First-principles data

compound	space group	case	theory	volume [Å3/atom]	experiment
Ca<sub>4</sub>Sr<sub>2</sub>TeSe<sub>5</sub>	C2, #5	-	HSE06	28.8	-
TiMoSiGe	Pmm2	-	PBEsol	15.1	-
In4AlPAs4	Imm2	-	PBEsol	26.4	-
15R-ZnS	-	+3% biaxial strain in the (0001) plane	PET-MAD-S 1.6 (machine-learned potential)	20.4	unstrained ZnS (15-layer polytype, R3m): volume = 19.85 Å³/atom (diffraction)
NbWC	P-3m1, #164	-	optB86b-vdW	13.2	-
1T-CrTe2	P-3m1	-	LDA	23.1	-
ordered InSb<sub>0.75</sub>P<sub>0.25</sub>	Cm, #8	-	LDA	31.4	-
B<sub>2</sub>NiPt	#31	-	PET-OMat-S (machine-learned potential)	9.8	-
InTa<sub>2</sub>C	R3m, #160	-	PET-OMAD-S (machine-learned potential)	15.2	-
InAl<sub>2</sub>Y<sub>3</sub>N<sub>6</sub>	C2/m, #12	-	PET-MAD-S 1.6 (machine-learned potential)	12.5	-
CdHg<sub>2</sub>SeTe<sub>2</sub>	Cm, #8	-	PET-OMat-S (machine-learned potential)	34.6	-
MoNbVP<sub>3</sub>	R3, #146	+0.8% biaxial strain in the (0001) plane	r²SCAN+D3(BJ)-ATM	14.6	-
AgCaP	P6<sub>3</sub>/mmc, #194	-	LDA	19.4	AgCaP (P-62m): volume = 19.93 Å³/atom (diffraction)
Ga<sub>5</sub>InNPAs<sub>4</sub>	Pmm2, #25	-	r2SCAN	20.9	-
GaAlSb2	P21/m	-	r2SCAN	29.5	-
SnGe<sub>2</sub>Pb<sub>2</sub>	Imm2, #44	-	r2SCAN	32.5	-